| crystal | symmetry | case | experiment | theory | remark | result |
|---|---|---|---|---|---|---|
| Co$_{2}$F$_{7}$ | C222$_{1}$ | - | - | r²SCAN+U | - | E$_{form}$ -1.9 eV atom⁻¹ |
| Tc$_{2}$MnNiO$_{6}$ | R3 | - | - | DFT-r2SCAN | - | E$_{form}$ -1.6 eV atom⁻¹ |
| BiTmO$_{3}$ | R$\bar{3}$ | - | - | DFT-HSE06 | 4f levels left out | calculated band gap 4.3 eV |
| V$_{3}$Bi$_{2}$Na$_{2}$F$_{17}$ | P$\bar{1}$ | - | - | r²SCAN+rVV10 | - | maximum atomic magnetic moment μ$_{max}$ 1.52 μB; spontaneous magnetization 0.00 T |
| CaMnBi2 | P4/nmm | - | - | r²SCAN+rVV10 | - | E$_{form}$ -0.5 eV atom⁻¹ |
| FeAsO4 | Pc | - | FeAsO4 (P21/c): ordered moment 4.01 μB (for Fe, 4.2 K, time-of-flight neutron powder diffraction) | DFT-PBE | - | maximum atomic magnetic moment μ$_{max}$ 3.56 μB; spontaneous magnetization 0.00 T; min(E$_{non}$-FM) − E$_{FM}$ -43 meV per magnetic atom |
| NbTa$_{2}$I$_{7}$ | I4/mmm | - | - | DFT-HSE06 | - | calculated band gap 0.6 eV |
| CuBe2F6 | C2/c | - | - | DFT-r2SCAN | the magnetic order is undecided | magnetic moment 0.1 μB per atom |
| sodium gadolinium fluoride | P3 | - | - | DFT-PBE | - | ρ 5.43 g/cm^3; signed distance to the hull of all other phases (positive above) -35 meV per atom; E$_{coh}$ per atom 5.20 eV atom⁻¹ |
| Sr2CaMoO6 | P21/c | - | band gap 2.7 eV (powder, diffuse reflectance) | DFT-PBE | - | calculated band gap 2.4 eV |
| FeMgO$_{2}$ | P$\bar{1}$ | - | - | r²SCAN+U | - | E$_{form}$ -2.2 eV atom⁻¹ |
| sodium sulfate | Cmcm | - | volume 12.57 Å³/atom (diffraction) | DFT-HSE06 | - | V/N 13 Å³ per atom |
| La2NiO3F2 | Cccm | - | - | DFT-r2SCAN | - | V/N 13 Å³ per atom |
| Ti2TlCBi2 | P63/mmc | - | - | DFT-r2SCAN | - | ρ 9.49 g/cm^3; E$_{coh}$ per atom 4.37 eV atom⁻¹; electronic density of states at the Fermi level N(E$_{F}$) 0.475 per eV per atom |
| Ti$_{2}$CsCl$_{9}$ | R3m | no spin | - | DFT-PBE | - | ρ 1.99 g/cm^3; E$_{coh}$ per atom 3.75 eV atom⁻¹ |
| rhombohedral NdRbTe₂ | R-3m | - | - | r²SCAN+rVV10 | - | ρ 5.15 g/cm^3; signed distance to the hull of all other phases (positive above) -136 meV per atom |
| AgBrCl$_{4}$ | C222$_{1}$ | - | - | DFT-PBE | - | V/N 40 Å³ per atom |
| Re$_{2}$USi$_{2}$ | I4/mmm | - | - | DFT-r2SCAN | the magnetic order is undecided | magnetic moment 0.4 μB per atom |
| Sn$_{4}$SrCs$_{2}$ | C2/m | - | - | DFT-r2SCAN | - | magnetic moment 0.0 μB per atom |
| ReSiO$_{4}$ | Cmcm | - | - | a study of an altermagnet's splitting in HSE06 (with r²SCAN's k-mesh correction) | from a coarse k-mesh | average altermagnetic splitting ⟨ΔE⟩ from HSE06 0.005 eV |
| TiZnCu$_{2}$Se$_{4}$ | I$\bar{4}$ | - | - | DFT-HSE06 | - | calculated band gap 1.5 eV |
| Be$_{2}$NaBO$_{3}$F$_{2}$ | R3 | - | - | DFT-HSE06 | - | calculated minimum vertical gap between the valence and conduction bands 8.61 eV |
| NaMnF4 | C2/m | compare: structure | - | PBEsol against the same structure | - | E − E$_{ref}$ (PBEsol, ref: lower-energy structure in the trial report) 19 meV per atom |
| cobalt(II) fluoride | Pa$\bar{3}$ | - | - | G0W0@HSE06 | - | minimum spin-conserving direct band gap (HSE06+G0W0) 7.33 eV; energy separation between spin-up and spin-down conduction band minima from one-shot GW on HSE06 0.00 eV; QP energy gap E$_{g}$ from HSE06-based G0W0 7.33 eV; valence band edge spin splitting (HSE06+G0W0) 0.00 eV |
| AlCsGeSi$_{4}$ | P4$_{2}$/mmc | - | - | DFT-r2SCAN | - | bulk modulus K 62 GPa |
| RhAlLa$_{2}$O$_{6}$ | P2$_{1}$/c | - | - | DFT-HSE06 | - | calculated minimum vertical gap between the valence and conduction bands 3.53 eV |
| IrKS$_{2}$ | R$\bar{3}$m | - | - | DFT-r2SCAN | - | magnetic moment 0.0 μB per atom |
| AuRb$_{3}$S | P6$_{3}$/mmc | - | - | r²SCAN+rVV10 | - | magnetic moment 0.0 μB per atom |
| MgMn2GaN | P4/mmm | - | - | DFT-r2SCAN | - | E$_{form}$ -0.4 eV atom⁻¹ |
| InZnCsF$_{6}$ | Imma | - | - | DFT-PBE | - | V/N 18 Å³ per atom |
| AuCs$_{2}$I$_{7}$ | I4/mmm | - | - | r²SCAN+rVV10 | - | magnetic moment 0.0 μB per atom |
| PtLiKSe$_{3}$ | C2/m | - | - | DFT-HSE06 | - | calculated band gap 1.1 eV |